Calculated properties

TlInClBr (space group P4mm) was studied in MACE-MPA-0 (machine-learned potential), where its mean atomic volume equals 33 Å^3/atom. Ge₂SnTiO₆ (space group Fm3̄m, cubic) (at 3 GPa) was studied in r²SCAN+SOC, where its mean atomic volume equals 12 Å^3/atom. nickel oxide (NiO) (space group R3̄m, rhombohedral) (-1.5% (0001) biaxial strain) was studied in DFT (PBE), where its mean atomic volume equals 9 Å^3/atom. When unstrained NiO (Fm-3m) is measured, the volume is 9.11 Å³/atom (diffraction). YbSnWO₆ (space group P4mm, tetragonal) (at 6 GPa) was studied in DFT (r2SCAN), where its mean atomic volume equals 13 Å^3/atom. Within DFT (PBEsol), CsLaFeTaO6 (space group F-43m) is found to have a mean atomic volume of 13 Å^3/atom. Sr2NbZrO6 (space group P4/mmm) (at 2 GPa) was studied in DFT (PBEsol), where its mean atomic volume equals 13 Å^3/atom. Within WC, SiGe (space group I-4m2) is found to have a mean atomic volume of 17 Å^3/atom. Within PET-OMat-S (machine-learned potential), BaCaRe2H18 (space group P-3m1) is found to have a mean atomic volume of 9 Å^3/atom. Ca2Hf2SnCl5 (space group Immm) was studied in DFT (PBEsol), where its mean atomic volume equals 23 Å^3/atom. TaNbN₂ (space group Pmm2, orthorhombic) was studied in DFT (PBE), where its mean atomic volume equals 11 Å^3/atom. Within PET-OMat-S (machine-learned potential), In₄Ga₂PAs₅ (space group C2, monoclinic) is found to have a mean atomic volume of 27 Å^3/atom. Within revPBE+D3(BJ), Cd3Zn2S4Se (space group R3m) is found to have a mean atomic volume of 23 Å^3/atom.